Formula	Symmetry	Case	Method	Result	experimental value
1T-GeS2	-	-	r²SCAN+rVV10	formation enthalpy -0.29 eV per atom	GeS2 (phase not stated): formation enthalpy = -125.4 kJ/mol (298 K)
O-phase Ti2NbAl	-	-	the RPA on the bulk modulus (on r²SCAN's orbitals)	bulk modulus K calculated within the RPA 131 GPa	-
YFe5	F-43m	-	DFT-r2SCAN	volume per atom 14.4 Å3/atom	YFe5 (P6/mmm): volume = 13.90 Å³/atom (diffraction)
MgAgBi	Pnma	(101) surface	r²SCAN+rVV10	work function 3.87 eV	-
Ru2Ag3As5	Pnma	-	r²SCAN+rVV10	calculated VBM–CBM gap 0.00 eV	-
GeAs4Te7	P-3m1	-	r²SCAN+D4	net spin moment 0.00 μ_B/atom	-
YSe2F	P2_1/c	-	r²SCAN+rVV10	net spin moment 0.00 μ_B/atom	-
SrRh5As2	Immm	-	DFT-r2SCAN	ρ_calc 9.27 g/cm^3; energy relative to the most stable decomposition products 28 meV per atom; cohesive energy Ec 4.90 eV per atom; DOS(EF) 0.51 per eV per atom	-